First-principles data

monoclinic K2MgGeS4 in C2
functional: HISS+SOC
electron band mass: 0.37 m₀

monoclinic Ti3Br5Cl in Cm
functional: rev-vdW-DF2
remark: doubtful: it relaxed to a cell whose proportions differ from the given one's by over 8%
electron band mass: 1.34 m₀

indium vanadate-I, copper-on-indium substitution (site 1 of 2), 1 of 4 replaced
functional: r²SCAN+D3(BJ)
calculated largest spacing between adjacent energy levels near the Fermi level: 2.335 eV
calculated energy of the lowest unoccupied state relative to the highest occupied state: 0.750 eV

triclinic Mg6InBi5 in P-1, (010) slab, 6.5 Å thick film
functional: DFT (PBEsol)
vacuum work function: 4.06 eV

rhombohedral Pd3AuBi2Sb6 in R-3, (0001) slab, 3.7 Å thick film
functional: HSE06 hybrid DFT
vacuum work function: 4.21 eV

AgAu2Sn in Cmc21
functional: HSE12s
remark: doubtful: it relaxed to a cell whose proportions differ from the given one's by over 8%
average volume per atom: 19.8 Å³/atom

NiAs-type IrSb, (11-20) slab, 6.0 Å thick film
functional: optPBE-vdW
remark: doubtful: it includes the strain energy of another functional's geometry
E_surf: 1.23 J m-2

rhombohedral Sr2Pd6BSi in R-3m, lanthanum-on-strontium substitution, 1 of 8 replaced
functional: SOGGA
density of states within about 0.4 eV of the Fermi energy: 0.391 states/eV per atom

KHg2AlS4 in I222, neutral K vacancy, 32-atom cell
functional: r2SCAN meta-GGA
average outward relaxation of the first-neighbor shell around the defect: 0.094 Å
largest atomic shift in the host crystal: 0.211 Å

L12-ordered CoPt3
functional: MEAM (force field)
average volume per atom: 14.3 Å³/atom
expt.: volume = 14.06 Å³/atom (diffraction)

cubic TiRhCoSn in F-43m, (110) slab, 6.5 Å thick film
functional: r2SCAN meta-GGA
remark: not the ground state; doubtful: the cells may be in different spin or electronic states, so their differences needn't come from the stated change
magnetic moment per atom: 0.27 μ_B/atom

cubic yttrium hexaboride in Pm-3m, rhenium-on-yttrium substitution, 1 of 8 replaced
functional: r2SCAN meta-GGA
substitution energy E_sub: 6.43 eV

Sc9HfAl2 in P4/mmm, neutral Sc vacancy (site 1 of 4), 24-atom cell
functional: r²SCAN-L
density of states within about 0.4 eV of the Fermi energy: 1.364 states/eV per atom

rhombohedral Pb3SnSe2Te2 in R3m, neutral tellurium vacancy (next to 6 Pb), simulation box of 32 atoms
functional: LAK
calculated largest spacing between adjacent energy levels near the Fermi level: 0.525 eV
calculated energy of the lowest unoccupied state relative to the highest occupied state: 0.525 eV

orthorhombic CsPSSe2 in Immm, (110) slab, 11.4 Å thick film
functional: DFT (PBEsol)
EA: 3.48 eV

HfTiRh2Si2 in Pmn21
functional: r2SCAN meta-GGA
shear sound speed (polycrystalline): 3.383 km s⁻¹
Debye temperature from elastic constants: 455.1 K

V2GaC in R-3m
functional: r2SCAN meta-GGA
calculated VBM–CBM gap: 0.00 eV

cubic Cr23C6 in Fm-3m, rhodium-on-chromium substitution (3-fold site), 1 of 23 replaced
functional: HSE06 hybrid DFT
density of states within about 0.4 eV of the Fermi energy: 0.495 states/eV per atom

monoclinic InGa2P3 in C2/m
functional: r2SCAN meta-GGA
average volume per atom: 22.1 Å³/atom

rhombohedral CsLaS2 in R-3m
functional: HSE06 hybrid DFT
calculated largest spacing between adjacent energy levels near the Fermi level: 3.358 eV
calculated energy of the lowest unoccupied state relative to the highest occupied state: 3.358 eV

orthorhombic Y2Ni2Sn in Immm, (010) slab, 5.6 Å thick film
functional: DFT (PBEsol)
vacuum work function: 3.87 eV

tetragonal La2ScGe2 in P4/mbm, (100) slab, 11.2 Å thick film
functional: DFT-LDA
vacuum work function: 2.72 eV

tetragonal Ta5W4Zn in P4/mmm, (101) slab, 12.7 Å thick film
functional: HISS
remark: doubtful: it includes the strain energy of another functional's geometry
E_surf: 3.59 J m-2

monoclinic PdNi4 in C2/m, (100) slab, 3.6 Å thick film
functional: DFT (PBEsol)
density of states within about 0.2 eV of the Fermi energy: 2.020 states/eV per atom
spin polarisation in the vicinity of the Fermi level: -76.92 %
largest local magnetic moment (spin contribution): 0.808 μ_B

monoclinic TaAt4 in C2/m, tellurium-on-astatine substitution (site 3 of 3), 1 of 24 replaced
functional: optB86b-vdW
remark: doubtful: it includes the strain energy of another functional's geometry
substitution energy E_sub: 0.89 eV

Y3Pt2Ni in P21/m, neutral Pt vacancy (next to 2 Ni and 7 Y), 24-atom cell
functional: r2SCAN meta-GGA
density of states within about 0.4 eV of the Fermi energy: 0.657 states/eV per atom

monoclinic GaAlSSe2 in Cc, (010) slab, 5.7 Å thick film
functional: DFT (PBEsol)
IP: 5.91 eV

hexagonal MnAuCu6 in P-6m2, neutral manganese-on-copper antisite (site 1 of 2), simulation box of 24 atoms
functional: HSE06 hybrid DFT
remark: not the ground state
density of states within about 0.4 eV of the Fermi energy: 0.260 states/eV per atom
spin polarisation in the vicinity of the Fermi level: -1.46 %
net spin magnetization integrated over the cell: 18.5 μ_B
largest local magnetic moment (spin contribution): 4.415 μ_B

triclinic InTeH in P1, zirconium-on-indium substitution (site 2 of 2), 1 of 8 replaced
functional: DD-r²SCANH
remark: doubtful
calculated largest spacing between adjacent energy levels near the Fermi level: 1.094 eV

tetragonal Ag3GaTe4 in I-42m, selenium-on-tellurium substitution, 1 of 16 replaced
functional: r2SCAN meta-GGA
density of states within about 0.4 eV of the Fermi energy: 0.576 states/eV per atom

tetragonal ScNbPd6 in P4/mmm, gold-on-palladium substitution (next to 4 Nb and 8 Pd), 1 of 24 replaced
functional: r2SCAN meta-GGA
substitution energy E_sub: 0.82 eV

tetragonal Ti5Se4 in I4/m, silicon-on-titanium substitution (12-fold site), 1 of 15 replaced
functional: HSE06 hybrid DFT
substitution energy E_sub: 1.19 eV